monoclinic FeLiP2O7 (P2_1, #4) (-3% uniaxial strain along [001]) was studied in GGA-PBE (remark: not the ground state), where its d_max from P to its first coordination shell equals 1.621 Å and its average Poisson strain equals 1.126 %.
Within GGA-PBE, trigonal ZrSiC2 (P3m1, #156) (P3m1 order with 12% unlike pairs) is found to have a heat of formation of -0.10 eV atom⁻¹.
ZnTe (Cmcm) (on the lattice of MnTe) was studied in WC (remark: doubtful), where its near-Fermi-level density of states (DOS, window half-width ≈ 0.4 eV) equals 0.249 states/eV per atom.
In experiments on unstrained Na0.5Li0.5VO3 (C2/c), the volume is 13.27 Å³/atom (diffraction). Within GGA-PBEsol, monoclinic ordered Na0.5Li0.5VO3 (C2/c, #15) (+2% biaxial strain in the (001) plane) is found to have a cell volume per atom of 13.9 Å³/atom.
Within PET-OMat-S (machine-learned potential), orthorhombic GaIn2AsSb2 (Imm2, #44) is found to have a heat of formation of -0.14 eV atom⁻¹.
A 2D sheet of GeSb2Te4 was studied in MS2 (remark: doubtful), where its ionisation energy equals 4.59 eV.
Within PBE+U, cubic VYBa2O6 (Fm-3m, #225) is found to have a heat of formation of -3.21 eV atom⁻¹.
rutile-type CaBr2 (P4_2/mnm, #136) was studied in HSE06@PBE, where its computed electronic band gap equals 5.69 eV.
SnPtSe4 (P-3m1) was studied in rVV10, where its lowest ω_opt(Γ) (< 0 if imaginary) equals 27.55 cm-1.
trigonal ordered CdS0.5Se0.25Te0.25 (P3m1, #156) (+2.4% shear strain between [0001] and [1-100]) was studied in MACE-MPA-0 (machine-learned potential), where its strain-induced change in total energy equals 0.639 meV per atom and its tangential stress equals 0.285 GPa.
cubic MoMnBa2O6 (Fm-3m, #225) (+4.5% biaxial strain in the (001) plane, other dimensions held) was studied in MACE-MPA-0+D3(BJ) (machine-learned potential), where its strain-induced change in total energy equals 41.71 meV per atom and its avg. in-plane stress (+ = tension) equals 9.314 GPa.
CsLaZr2O6 (Amm2) was studied in GGA-PBEsol, where its harmonic average of the effective mass of holes over crystal directions equals 1.387 m_e.
Within WC, rhombohedral Sc2CO (R-3m, #166) (+1.6% biaxial strain in the (0001) plane) is found to have a near-Fermi-level density of states (DOS, window half-width ≈ 0.2 eV) of 0.063 states/eV per atom.
monoclinic VTa3S10 (Pm, #6) was studied in LDA, where its density equals 4.809 g/cm3, its average nearest-neighbour interatomic distance equals 2.266 Å, its unit-cell edge length a equals 7.528 Å, its unit-cell parameter b equals 4.726 Å, its unit cell dimension c equals 9.373 Å and its cell angle beta (conventional cell) equals 108.8 °.
Within rev-vdW-DF2, orthorhombic ordered HfSn0.5Ge0.5O4 (Cmmm, #65) (-1.5% biaxial strain in the (010) plane) is found to have a computed electronic band gap of 2.21 eV.
LaBiIn2O6 (P-3m1) (-2.4% biaxial strain in the (0001) plane) was studied in PBE+D3, where its cell volume per atom equals 15.4 Å³/atom.
Within WC, gamma-GeTe (Pnma) (remark: doubtful: it includes the strain energy of another functional's geometry) is found to have a total energy with respect to the NaCl-type structure of 2.18 meV per atom.
tetragonal WO3 (P-42_1m, #113) (+1% uniaxial strain along [110]) was studied in GGA-PBEsol, where its lowest ω_opt(Γ) (< 0 if imaginary) equals 30.03 cm-1.
Within GGA-PBEsol, fluorite PrO2 (Fm-3m) (at 12 GPa) (remark: without LO-TO splitting) is found to have a highest phonon wavenumber at q = 0 (without LO–TO splitting) of 478 cm-1.
In experiments on PbF2 (Fm-3m), the band gap is 5.0 eV (CaF2 type, approximate). cubic PbF2 was studied in HSE06@PBE, where its computed electronic band gap equals 5.68 eV.
rhombohedral MoW6Ta (R-3m, #166) (+6.75% shear strain between [0001] and [1-100]) was studied in rev-vdW-DF2, where its near-Fermi-level density of states (DOS, window half-width ≈ 0.2 eV) equals 0.423 states/eV per atom.
orthorhombic Sn2PtPd (Pmn2_1, #31) was studied in LDA, where its computed electronic band gap equals 0.00 eV.
W3Ge2Si4 (Cm) (+1.5% biaxial strain in the (001) plane) was studied in PET-OMat-S (machine-learned potential), where its strain-induced change in total energy equals 7.798 meV per atom and its avg. in-plane stress (+ = tension) equals 5.702 GPa.
ScSbSe2Te (R3m) was studied in MS2, where its harmonic average of the effective mass of holes over crystal directions equals 0.689 m_e.
Within rev-vdW-DF2, trigonal PbBrI (P3m1, #156) is found to have a unit-cell edge length a of 4.494 Å, a unit cell dimension c of 6.640 Å, a density of 5.919 g/cm3, an average nearest-neighbour interatomic distance of 3.127 Å, a minimum first-shell distance around Pb of 3.071 Å and a d_max from Pb to its first coordination shell of 3.238 Å.
Within MACE-MPA-0 (machine-learned potential), tetragonal Zn5Ag2Mn3 (P4/mmm, #123) is found to have a lowest ω_opt(Γ) (< 0 if imaginary) of 47.40 cm-1.
Within r²SCAN, orthorhombic ordered Ba0.5Sr0.5ZrO3 (Pmm2, #25) (-1.5% biaxial strain in the (001) plane) is found to have a cell volume per atom of 14.3 Å³/atom.
Experiment gives Bi2PbTe4 (R-3m) a formation enthalpy of -168.5 kJ/mol (298 K). Within GGA-PBEsol, tetragonal Bi2PbTe4 (I-4m2, #119) (remark: doubtful: it includes the strain energy of another functional's geometry) is found to have a heat of formation of -0.11 eV atom⁻¹.
RuVO4 (Cmmm) (+0.5% biaxial strain in the (001) plane) was studied in TPSS, where its computed electronic band gap equals 0.00 eV.
Within r²SCAN, rhombohedral HAsTe3 (R-3, #148) (remark: doubtful: it includes the strain energy of another functional's geometry) is found to have a heat of formation of 0.34 eV atom⁻¹.
trigonal Sr2GeMnO6 (P-3m1, #164) (at 1.5 GPa) was studied in GGA-PBEsol (remark: not the ground state; doubtful), where its harmonic average of the effective mass of holes over crystal directions equals 2.709 m_e.
trigonal MgBeO2 (P3m1, #156) was studied in GGA-PBE, where its density equals 2.822 g/cm3, its average nearest-neighbour interatomic distance equals 1.749 Å, its unit-cell edge length a equals 3.023 Å, its unit cell dimension c equals 14.57 Å and its average distance from the Mg site to its 4 nearest neighbors equals 1.923 Å.